DFT results

BaClI in F-43m, cubic, lattice fixed to that of SrClI / HSE06@PBE / calculated band gap: 5.55 eV
CaMnSe2 in I41/amd, tetragonal / LDA (VWN) / largest spin moment on one atom: 4.234 μB
anatase TiO2 in I41/amd / GGA-PBE (remark: without LO-TO splitting) / highest zone-center phonon: 601 cm-1 [observed: highest zone-centre phonon 639 cm⁻¹ (anatase, powder, Raman)]
GeMoCSn in Pmm2, orthorhombic / GGA-PBE (remark: without LO-TO splitting) / highest zone-center phonon: 581 cm-1